Computed values

At the r2SCAN with spin–orbit coupling level, Ni2IrAu [P4/mmm] shows an orbital moments (spins along c, Ni) of 0.029 μB, an orbital moments (spins along c, Ir) of 0.112 μB, an orbital moments (spins along a, Ni) of 0.021 μB and an orbital moments (spins along a, Ir) of 0.079 μB.
At the DFT-r2SCAN level, BaIn₈ [I4/mmm] shows an elastic constant (C66) of 4.2 GPa.
According to DFT-r2SCAN, CaIrF5 [C2/c] has a field gradient Vzz (Ir) of -22.7 ×10²¹ V/m² and a field gradient's asymmetry (Ir) of 0.75.
According to DFT-r2SCAN, the 193Ir Mössbauer spectrum of SrCrIrP₂ [I4̄m2] has a quadrupole splitting (Ir) of 2.19 mm/s, a field gradient Vzz (Ir) of 14.2 ×10²¹ V/m² and a field gradient's asymmetry (Ir) of 0.00.
According to r2SCAN with HSE06 band edges, Fe_Nb in Sr₂GaNbO₆ [I4/m] (remark: further charges may be stable) has a transition level above valence band (+2/+1) of 0.02 eV, a transition level below conduction band (+2/+1) of 4.93 eV, a transition level above valence band (0/-1) of 2.13 eV and a transition level below conduction band (0/-1) of 2.83 eV.
According to PBE0, molybdenum (Mo) has a volume of 15.4 Å³/atom. In the lab, it shows a volume of 15.57 Å³/atom (diffraction).
According to r2SCAN with HSE06 band edges, Cl_O in inverse spinel magnesium gallate [Imma] (8i, frac. coords. 0.24 0.25 0.0, growth conditions minimizing the defect's E_form) (remark: further charges may be stable) has a formation energy with Fermi level in mid gap of 0.89 eV.
At the r2SCAN with HSE06 band edges level, Nb on Hf's site in Hf2N2S [P-3m1] (in the growth that favours it most) shows a formation energy with Fermi level in mid gap of 0.14 eV.
According to r2SCAN+rVV10, Ba₂As [Fm3̄m] has a formation energy of -1.13 eV/atom.
At the DFT-r2SCAN level, Li4InOsO6 [C2] shows a field gradient Vzz (Os) of -2.14 ×10²¹ V/m² and a field gradient's asymmetry (Os) of 0.35.
At the DFT-HSE06 level, Cr_Hf in a-HfSiO₄ (averaged over sites) (remark: this method missed its lab check; a learned potential made the glass) shows a vertical level above valence band (charge +2 to +1) of 2.01 eV, a vertical level below conduction band (charge +2 to +1) of 3.95 eV, a vertical level above valence band (charge +1 to 0) of 2.63 eV, a vertical level below conduction band (charge +1 to 0) of 3.30 eV, a vertical level above valence band (charge 0 to +1) of -0.03 eV and a vertical level below conduction band (charge 0 to +1) of 5.98 eV.
According to DFT-r2SCAN, YZrRuIr [P4mm] has a field gradient Vzz (Ir) of -9.43 ×10²¹ V/m² and a field gradient's asymmetry (Ir) of 0.00.
According to DFT-r2SCAN, Ti2CrAl [P4/mmm] has a mean spins by Hirshfeld partitioning (Cr) of 1.05 μB.
According to r2SCAN with HSE06 band edges, F_O in Ba₂ZnGe₂O₇ [P4̄2₁m] (8f site at (0.08, 0.18, 0.81), most favorable growth conditions for the defect) has a formation energy with Fermi level in mid gap of 0.39 eV.
According to r2SCAN with spin–orbit coupling, ordered Zr₀.₅Ti₀.₅Fe [P4/mmm] has a magnetic anisotropy constant of 0.41 MJ/m³, a magnetic anisotropy energy of 0.078 meV per magnetic atom, a magnetic anisotropy field of 3.7 T, a magnetic hardness parameter of 2.54 and a bound on the energy product of 16 kJ/m³.
According to DFT-r2SCAN, the InAlP₂(001)–Er₃Si₅ interface has an interface energy of -0.16 J/m².
According to DFT-r2SCAN, SrAu₄ [C2/m] has a field gradient Vzz (Au) of -15.9 ×10²¹ V/m² and a field gradient's asymmetry (Au) of 0.52.
At the r2SCAN+rVV10 level, the 197Au Mössbauer spectrum of AuGaTe₃ [P1̄] shows a quadrupole splitting (Au) of 2.54 mm/s, a field gradient Vzz (Au) of 23.4 ×10²¹ V/m² and a field gradient's asymmetry (Au) of 0.35.
At the DFT-r2SCAN level, Mg₂InTaO₆ [R3] shows a rms displacement along one axis at 0 K (Mg) of 0.049 Å, a rms displacement along one axis at 0 K (In) of 0.032 Å, a rms displacement along one axis at 0 K (Ta) of 0.027 Å and a rms displacement along one axis at 0 K (O) of 0.053 Å.
According to DFT-r2SCAN, ordered Mg₀.₅Cd₀.₅O [Cm] has a rms displacement at 298 K (Mg, a) of 0.085 Å, a rms displacement at 298 K (Mg, b) of 0.085 Å, a rms displacement at 298 K (Mg, c) of 0.088 Å, a rms displacement at 298 K (Cd, a) of 0.104 Å, a rms displacement at 298 K (Cd, b) of 0.101 Å and a rms displacement at 298 K (Cd, c) of 0.095 Å.
At the r2SCAN with spin–orbit coupling level, electrons in triclinic strontium pyrovanadate (remark: The electrons are so heavy that they may hop rather than move in bands, which the calculation assumes) shows a highest power factor over relaxation time (600 K) of 4.1 ×10¹⁰ W/(m K² s) and a highest power factor over relaxation time (900 K) of 3.9 ×10¹⁰ W/(m K² s).
At the DFT-r2SCAN level, Sc₃OsAl₃Si₂ [P6̄2m] shows a field gradient Vzz (Os) of -1.07 ×10²¹ V/m² and a field gradient's asymmetry (Os) of 0.00.
At the r2SCAN+rVV10 with HSE06 band edges level, Mn on Pt's site in 1T-PtS2 [P-3m1] (in the growth that favours it most) shows a formation energy with Fermi level at valence band top (charge 0) of 0.39 eV and a formation energy with Fermi level at valence band top (charge -1) of 1.29 eV.
At the r2SCAN with spin–orbit coupling level, Mn₂AuN [P2₁/m] shows a magnetic anisotropy constant of 2.03 MJ/m³ and a magnetic anisotropy energy of 0.33 meV per magnetic atom.